Calculated properties

crystal & symmetry & functional & remark & mean atomic volume [Å³/atom] & observed \\
\hline
Te2MoO9 & Cmmm & DFT-PBE & - & 13.9 & - \\
Ir3CuCo2Al6 & P-3m1 & MACE-MPA-0 (machine-learned potential) & - & 13.0 & - \\
ordered In0.5Ga0.5N & R3m & PET-MAD-S 1.6 (machine-learned potential) & - & 13.5 & - \\
ZnZrO3 & C2/m & DFT-PBE & - & 13.7 & - \\
NiAs-type CrTe & P6_3/mmc & DFT-PBE & - & 23.0 & volume = 21.31 Å³/atom (diffraction) \\
Nb3W2Mo & P3m1 & DFT-PBE & - & 16.9 & - \\
LaS & Immm & SevenNet-l3i5 (machine-learned potential) & - & 25.4 & LaS (Fm-3m): volume = 24.24 Å³/atom (diffraction) \\
Ru3AlSi2 & P-3m1 & DFT-PBEsol & - & 12.5 & - \\
CuScAsCl & R3m & DFT (LDA) & - & 21.3 & - \\
MoRuN2 & P6_3/mmc & DFT-PBE & - & 10.0 & - \\
In2Ga2Sb3P & R3m & PET-MAD-S 1.6 (machine-learned potential) & - & 29.8 & - \\
Fe3PtPdNi & Pm & DFT-PBEsol & - & 12.5 & - \\
ordered Hg0.4Zn0.6Te0.6Se0.4 & Cm & Stillinger-Weber (force field) & - & 28.0 & - \\
L12 PdAu3 & Pm-3m & DFT-PBE & - & 17.2 & - \\
spinel Cr2MnO4 & - & PW91 & not the ground state & 11.0 & volume = 10.72 Å³/atom (diffraction) \\
Sc2Se2Te & I-4m2 & DFT-PBEsol & - & 27.9 & - \\